cesium copper bismuth chloride (CsCu2BiCl6) (space group R-3, no. 148), uniaxial strain ∥ [0001]: -3% / DFT-r2SCAN (remark: without LO-TO splitting) / highest zone-center phonon frequency 273 cm⁻¹
BGa4P4Sb (space group R3m, no. 160), pressurized to 9 GPa / DFT-PBEsol (remark: without LO-TO splitting) / highest zone-center phonon frequency 578 cm⁻¹
Ti3S3Se2Te (space group R3), +2.4% uniaxial strain along [0001] / rVV10 (remark: without LO-TO splitting) / highest zone-center phonon frequency 340 cm⁻¹
BrHgLiS (space group P3m1, no. 156) / PET-OMat-S (machine-learned potential) (remark: without LO-TO splitting) / highest zone-center phonon frequency 309 cm⁻¹
calcium perrhenate (space group P-3m1, no. 164) / LDA+U (remark: doubtful: it relaxed to a cell whose proportions differ from the given one's by over 8%; without LO-TO splitting) / highest zone-center phonon frequency 1036 cm⁻¹
calcium palladium telluride (CaPdTe) (space group I4_1md, no. 109) / DFT-r2SCAN (remark: without LO-TO splitting) / highest zone-center phonon frequency 197 cm⁻¹
Au2HgS3SnTe (space group Cm, no. 8) / DFT-PBEsol (remark: without LO-TO splitting) / highest zone-center phonon frequency 331 cm⁻¹
Cd3Zn3S2Se4 (space group P3m1), -1.6% uniaxial strain along [1-100] / DFT-PBEsol (remark: without LO-TO splitting) / highest zone-center phonon frequency 317 cm⁻¹
Br4I2InTlZn (space group C2, no. 5) / rev-vdW-DF2 (remark: without LO-TO splitting) / highest zone-center phonon frequency 177 cm⁻¹
CoRhPt4Al6 intermetallic (space group I4/mmm, no. 139) / DFT-PBEsol (remark: without LO-TO splitting) / highest zone-center phonon frequency 359 cm⁻¹
AgCuHgS4Sn (space group I-4, no. 82), +2.25% equibiaxial strain in (001), other strain components zero / DFT-PBEsol (remark: without LO-TO splitting) / highest zone-center phonon frequency 307 cm⁻¹
TaCo4Al5 intermetallic (space group P4/mmm, no. 123) / SevenNet-0 (machine-learned potential) (remark: without LO-TO splitting) / highest zone-center phonon frequency 373 cm⁻¹
ilmenite-type LN (space group R-3, no. 148), +1% equibiaxial strain in (0001), other strain components zero / DFT-PBEsol (remark: without LO-TO splitting) / highest zone-center phonon frequency 765 cm⁻¹ [experiment: unstrained LiNbO3 (R-3): highest zone-centre phonon = 738 cm⁻¹ (powder, Raman scattering)]
InGa3Se4Te2 (space group Cm) / DFT-r2SCAN (remark: without LO-TO splitting) / highest zone-center phonon frequency 280 cm⁻¹
Se3TeVZr (space group P3m1, no. 156) / r2SCAN+rVV10 (remark: without LO-TO splitting) / highest zone-center phonon frequency 274 cm⁻¹
Mn2CoIn (space group F-43m), -1.5% biaxial strain in the (111) plane, other dimensions held / DFT-PBEsol (remark: not the ground state; without LO-TO splitting) / highest zone-center phonon frequency 269 cm⁻¹
TiNbPtAl3 intermetallic (space group Amm2, no. 38) / DFT-r2SCAN (remark: without LO-TO splitting) / highest zone-center phonon frequency 370 cm⁻¹
chalcopyrite copper gallium disulfide / DFT-PBEsol (remark: without LO-TO splitting) / highest zone-center phonon frequency 356 cm⁻¹ [experiment: highest zone-centre phonon = 372 cm⁻¹ (chalcopyrite, Raman spectroscopy)]
barium indium oxide (Ba3In2O6) (space group I4/mmm, no. 139), +2% equibiaxial strain in (110), other strain components zero / DFT-PBEsol (remark: without LO-TO splitting) / highest zone-center phonon frequency 532 cm⁻¹
Cd2SeTe2Zn (space group P3m1, no. 156) / DFT-PBEsol (remark: without LO-TO splitting) / highest zone-center phonon frequency 211 cm⁻¹
CGe2Sn3 (space group I-4m2, no. 119) / DFT-r2SCAN (remark: without LO-TO splitting) / highest zone-center phonon frequency 448 cm⁻¹
Nb3Mo5 intermetallic (space group Amm2, no. 38) / DFT-PBEsol (remark: without LO-TO splitting) / highest zone-center phonon frequency 265 cm⁻¹
HfCuRhIn (space group F-43m) / SevenNet-0 (machine-learned potential) (remark: without LO-TO splitting) / highest zone-center phonon frequency 155 cm⁻¹
SeS (space group P1), -1.5% biaxial strain in the (010) plane / r2SCAN+D3(BJ) (remark: doubtful: it relaxed to a cell whose proportions differ from the given one's by over 8%; without LO-TO splitting) / highest zone-center phonon frequency 447 cm⁻¹
CuBiZrS4 (space group Imma), at 1 GPa / DFT-PBEsol (remark: without LO-TO splitting) / highest zone-center phonon frequency 350 cm⁻¹
zirconium niobium tantalum nitride (Zr2NbTaN4) (space group Pmm2, no. 25) / DFT-PBEsol (remark: without LO-TO splitting) / highest zone-center phonon frequency 668 cm⁻¹
thallium zirconium fluoride (Tl2ZrF6) (space group P-3m1, no. 164), +3% equibiaxial strain in (0001), other strain components zero / DFT-r2SCAN (remark: without LO-TO splitting) / highest zone-center phonon frequency 562 cm⁻¹
Pb2MgSnSe4 (space group P2/m), +2.25% uniaxial strain along [010] / CHGNet 0.3.0 (machine-learned potential) (remark: without LO-TO splitting) / highest zone-center phonon frequency 126 cm⁻¹
nickel disilicide (space group Pnnm, no. 58), fixed PtSi2 cell / DFT-PBEsol (remark: without LO-TO splitting) / highest zone-center phonon frequency 336 cm⁻¹
CuZn2AlS4 (space group I-42m) / DFT-r2SCAN (remark: without LO-TO splitting) / highest zone-center phonon frequency 435 cm⁻¹
NbIrCu4 intermetallic (space group F-43m, no. 216) / MACE-MPA-0 (machine-learned potential) (remark: without LO-TO splitting) / highest zone-center phonon frequency 329 cm⁻¹
Mg2O8P2Sr (space group R-3, no. 148) / r2SCAN+D4 (remark: without LO-TO splitting) / highest zone-center phonon frequency 1194 cm⁻¹